crystal & symmetry & case & theory & remark & computed band-gap energy [eV] & lab value \\
\hline
Bi$_{2}$TaNbO$_{8}$ (bismuth tantalum niobium oxide) & Pm & +3% uniaxial strain along [100] & PBEsol & - & 2.12 & - \\
SnGeSiS$_{6}$ & Cc & -3% biaxial strain in the (001) plane, other dimensions held & HSE06@PBE & - & 2.76 & - \\
stishovite (SiO$_{2}$) & - & - & PBE0 & - & 8.32 & optical gap 8.75 eV (single crystal, 290 K, optical absorption threshold) \\
SnGeSi$_{2}$O$_{8}$ & P1 & - & HSE06@PBE & - & 4.93 & - \\
WSe$_{2}$ (tungsten selenide) & - & nanosheet & rSCAN & - & 1.64 & - \\
Sc$_{3}$AlN$_{4}$ (scandium aluminum nitride) & Pmmm & +0.75% biaxial strain in the (100) plane & TPSS & - & 0.42 & - \\
TiMoN$_{2}$ (titanium molybdenum nitride) & P$\bar{3}$m1 & P-3m1 order with 62% unlike pairs & r²SCAN & - & 0.00 & - \\
Mg2ZnSe2S & Cmc21 & - & r²SCAN & - & 3.14 & - \\
cubic HfO2 & Fm-3m & - & PBEsol0 & - & 6.13 & HfO2 (monoclinic, P21/c): band gap 6.0 eV (approximate) \\
HfSiC$_{2}$ & P6$_{3}$mc & +1.5% biaxial strain in the (0001) plane & GW (G₀W₀@PBEsol) & - & 1.55 & - \\
γ-Ge$_{3}$N$_{4}$ & - & - & GLLB-SC & - & 2.97 & - \\
PbSiP$_{2}$ & P3m1 & +1.6% biaxial strain in the (0001) plane & GW (G₀W₀@PBE) & - & 0.71 & - \\
VSnS2Se2 & P3m1 & -0.8% biaxial strain in the (0001) plane & r2SCAN+D3(BJ) & - & 0.00 & - \\
zinc-blende AlP & - & +2.25% shear strain between [110] and [001] & PBE0 & - & 2.81 & unstrained AlP (F-43m): band gap 2.45 eV (300 K, indirect) \\
Nb$_{2}$CN & Pmmm & +1.5% uniaxial strain along [010] & PBE & - & 0.00 & - \\
GeSi$_{11}$ & Cm & -2.4% biaxial strain in the (001) plane, other dimensions held & LDA & doubtful: the gap is so narrow that the bands may be crossed or inverted & 0.06 & - \\